Al4PAsSb2 (space group Cm)
functional: hybrid DFT (HSE06)
calculated min. direct gap: 1.681 eV
hole effective mass (harmonic mean over directions): 0.250 m0

monoclinic KSeO$_2$F (space group P2$_1$/m, No. 11)
functional: SOGGA11
calculated min. direct gap: 3.566 eV

C5H9NO6S (space group P-1), +3% uniaxial strain along [001]
functional: DD-r2SCANH
calculated min. direct gap: 7.029 eV

monoclinic HfO$_2$, [010]–[001] shear strain: +4.5%
functional: DFT (r2SCAN)
calculated min. direct gap: 4.686 eV
experiment: unstrained HfO2 (monoclinic, P21/c): smallest direct gap 5.61 eV (powder, 300 K, diffuse reflectance)

monoclinic Sc$_2$CuAgO$_4$ (space group C2/m, No. 12), P = 4.5 GPa
functional: DFT-PBEsol
calculated min. direct gap: 2.427 eV

rhombohedral Hg$_2$Zn$_3$SSe$_4$ (space group R3m, No. 160)
functional: r2SCAN0
calculated min. direct gap: 1.810 eV

monoclinic In$_3$AsS$_3$ (space group Cm, No. 8), (010)-plane biaxial strain: -2.25%
functional: SCAN0
calculated min. direct gap: 2.261 eV

orthorhombic Cs$_2$ZrI$_3$Cl$_3$ (space group Fmm2, No. 42)
functional: GW (G0W0 from HSE06)
calculated min. direct gap: 4.384 eV

monoclinic Hg$_2$GaAlCl$_4$ (space group Cm, No. 8)
functional: DD-r2SCANH
calculated min. direct gap: 2.069 eV

hexagonal PtS$_2$ (space group P6$_3$mc, No. 186)
functional: HSE12s
calculated min. direct gap: 1.971 eV
hole effective mass (harmonic mean over directions): 1.281 m0

ZnSe, [110]–[001] shear strain: +1.2%
functional: hybrid DFT (HSE06)
calculated min. direct gap: 2.310 eV
strain energy E$_s$: 0.414 meV atom⁻¹
shear stress component: 0.474 GPa
experiment: unstrained ZnSe (F-43m): band gap 2.67 eV (300 K, direct)

orthorhombic CClN (space group Pmmn, No. 59), P = 1.5 GPa
functional: DD-r2SCANH
calculated min. direct gap: 9.595 eV

ScIn2YN4 (space group Pmm2)
functional: hybrid DFT (HSE06)
calculated min. direct gap: 2.660 eV

tetragonal PtO (space group P4$_2$/m, No. 84)
functional: hybrid DFT (HSE06)
remark: doubtful
calculated min. direct gap: 0.538 eV

rhombohedral Sc$_2$STe$_2$ (space group R$\bar{3}$m, No. 166), +1.6% biaxial strain in (0001), no Poisson relaxation
functional: hybrid DFT (HSE06)
calculated min. direct gap: 1.714 eV

tetragonal ZrTiPt$_2$Si$_2$ (space group P$\bar{4}$m2, No. 115)
functional: WC
calculated min. direct gap: 1.149 eV